Benchmark for β-GeS2 (P21/c)

Volume: calculated: vdW-DF-cx 25.68 Å³/atom; r²SCAN0 27.93 Å³/atom; optB88-vdW 26.05 Å³/atom; DFT (PBEsol) 26.86 Å³/atom; PBE+D3 25.47 Å³/atom; r²SCAN-L 27.71 Å³/atom; rev-vdW-DF2 25.85 Å³/atom; r²SCAN+D4 26.15 Å³/atom; HSE06 hybrid DFT 30.4 Å³/atom; MS2 28.84 Å³/atom; r2SCAN meta-GGA 27.94 Å³/atom; SCAN 27.35 Å³/atom; r²SCAN+rVV10 25.83 Å³/atom; DFT-LDA 23.75 Å³/atom | experiment: 25.78 Å³/atom (diffraction)
Density: calculated: HSE06+D3 3.07 g/cm³; r²SCAN+rVV10 2.93 g/cm³ | experiment: 2.935 g/cm³ (α (high-temperature form)); 2.89 g/cm³ (high-temperature form, single crystal, measured density)
Formation energy: calculated: DFT (PBEsol) -0.334 eV/atom; r2SCAN meta-GGA -0.399 eV/atom; SCAN -0.383 eV/atom; vdW-DF-cx -0.34 eV/atom; r²SCAN0 -0.438 eV/atom; DFT-LDA -0.316 eV/atom; OFR2 -0.356 eV/atom; HSE06 hybrid DFT -0.397 eV/atom; MS2 -0.423 eV/atom; PBE+D3 -0.333 eV/atom; optB88-vdW -0.338 eV/atom; optB86b-vdW -0.337 eV/atom; rVV10 -0.309 eV/atom; r²SCAN+D3 -0.392 eV/atom | experiment: -125 kJ/mol, or -0.431 eV per atom (formation enthalpy, at 298 K, by fluorine bomb calorimetry)